Computed values

When trigonal W₂TiSi₂C₅ (space group P3m1) is calculated with r2SCAN meta-GGA, the lattice constant a is 3.143 Å, the lattice constant c is 13.93 Å, the density is 7.411 g/cm³ and the mean distance to the nearest neighbour is 1.945 Å.
When SrAg2GaSi (space group I4mm) is calculated with HISS, the calculated band gap is 0.0 eV.
When orthorhombic Cs₂Cu₂Cl₂IBr (space group Amm2) is calculated with DFT (PBEsol), the mean electron effective mass is 0.30 m_e.
When rhombohedral In₄Ga₃P₇ (space group R3m) is calculated with r2SCAN meta-GGA (remark: without LO-TO splitting), the highest zone-center phonon frequency is 378 cm-1.
We ran DFT (PBEsol) on cubic PbZn₃S₄ (space group P4̄3m) and found that its hole mass (harmonic mean over directions) is 0.817 m_e, its elastic constant C11 is 78.73 GPa, its elastic constant C12 is 54.96 GPa and its elastic constant C44 is -1.30 GPa.
We ran rVV10 on monoclinic ordered Hf₀.₅Zr₀.₅Cl₂ (space group Pm) and found that its highest zone-centre vibration of the computed cell is 319.0 cm⁻¹ and its energy of mixing from ZrCl2 and HfCl2 in the R3m structure is -0.006 meV/atom.
When orthorhombic Rb₄Au₄SeS₃ (space group Imm2) is calculated with HSE06 hybrid DFT (remark: doubtful: it includes the strain energy of another functional's geometry), the energy of mixing from RbAuS and RbAuSe in the Cmcm structure is 1.305 meV/atom.
When cubic diamond (carbon) (uniaxial strain ε = -1.2% along [111]) is calculated with DFT (PBEsol), the lowest optical phonon at the zone centre (negative if imaginary) is 1313 cm⁻¹, the mean lattice thermal conductivity at 300 K is 2457 W/(m K), the lattice thermal conductivity across the c axis at 300 K is 2425 W/(m K), the lattice thermal conductivity along the c axis at 300 K is 2522 W/(m K) and the mean lattice thermal conductivity at 300 K with a single isotope of each element is 3366 W/(m K). In experiments on unstrained C (diamond, Fd-3m), the thermal conductivity is 2000 W/(m K) (293 K) and the thermal conductivity is 2000 W/(m K).
When Y4PAsBiSb (space group P2/m) is calculated with DFT (PBEsol), the density of states within about 0.2 eV of the Fermi level is 0.180 states/eV per atom, the shear modulus (Hill average) is 43.13 GPa, the Young's modulus (Hill average) is 108.4 GPa, the Poisson's ratio (Hill average) is 0.256, the longitudinal speed of sound in a polycrystal is 4.555 km/s and the transverse speed of sound in a polycrystal is 2.608 km/s.
When monoclinic Mg₈SeSTe₆ (space group Pm) is calculated with r2SCAN meta-GGA, the volume is 31 Å³/atom.
We ran PET-OMat-S (machine-learned potential) on B3 calcium monotelluride and found that its volume is 45 Å³/atom. In experiments on CaTe (Fm-3m), the volume is 31.93 Å³/atom (diffraction).
We ran DFT (PBEsol) on LuSb2O4Cl (space group P4/mmm) (+1.6% biaxial strain in the (100) plane) and found that its calculated smallest direct gap is 1.422 eV.
When rock-salt zinc monoxide (space group Fm3̄m) is calculated with PBEsol+D4, the mean electronic relative permittivity is 5.396, the long-wavelength refractive index (mean over directions) is 2.323 and the birefringence (extraordinary less ordinary index) is 0.000. In experiments on ZnO (P63mc), the refractive index is 2.1 (at 525 nm, approximate, for 500-550 nm). In experiments on ZnO (hexagonal, P63mc), the size of the birefringence is 0.016 (at 589 nm). In experiments on ZnO (wurtzite, P63mc), the electronic permittivity is 3.73 (300 K, square of refractive index).
When TiHfCu2Ge4 (space group P4mm) is calculated with PET-OMat-S (machine-learned potential), the volume is 16 Å³/atom.
When NiAs-type magnesium selenide is calculated with r2SCAN meta-GGA, the lowest optical phonon at the zone centre (negative if imaginary) is 125.5 cm⁻¹, the mean electronic relative permittivity is 5.817, the long-wavelength refractive index (mean over directions) is 2.412 and the birefringence (extraordinary less ordinary index) is -0.003. Experiment gives MgSe (phase not stated) a refractive index of 2.48 (at 589 nm). Experiment gives MgSe (rock salt, Fm-3m) an electronic permittivity of 5.9.
When hexagonal BaLiSn (space group P6₃/mmc) is calculated with r2SCAN meta-GGA (remark: doubtful: it relaxed to a cell whose proportions differ from the given one's by over 8%), the bulk modulus is 24 GPa.
When rhombohedral TeSeO₆ (space group R3̄) is calculated with DFT (PBEsol) (remark: without LO-TO splitting), the highest zone-center phonon frequency is 735 cm-1.
We ran PET-MAD-S 1.6 (machine-learned potential) on monoclinic W₄Nb₃Mo (space group Cm) (+1.5% (001) biaxial strain) and found that its energy relative to the unstrained cell is 7.090 meV/atom and its mean in-plane stress, positive in tension is 4.456 GPa.
When hexagonal SrCuGe (space group P6₃/mmc) is calculated with DFT-LDA, the volume is 22 Å³/atom.
We ran r2SCAN0 on Si2CGe (space group I-42d) and found that its calculated band gap is 1.9 eV.
When tetragonal Ti₄Mn (space group I4/m) is calculated with r2SCAN meta-GGA (remark: without LO-TO splitting), the highest zone-center phonon frequency is 290 cm-1.
We ran HSE06+D3(BJ) on monoclinic AsSeCl (space group P2₁/m) and found that its volume is 24 Å³/atom.
When trigonal Hf₃NbGa₂N₂ (space group P3m1) is calculated with r2SCAN meta-GGA, the volume is 15 Å³/atom.
When CaMg2P2 (space group P-3m1) (-3.6% uniaxial strain along [0001]) is calculated with HSE06 hybrid DFT, the calculated band gap is 1.9 eV.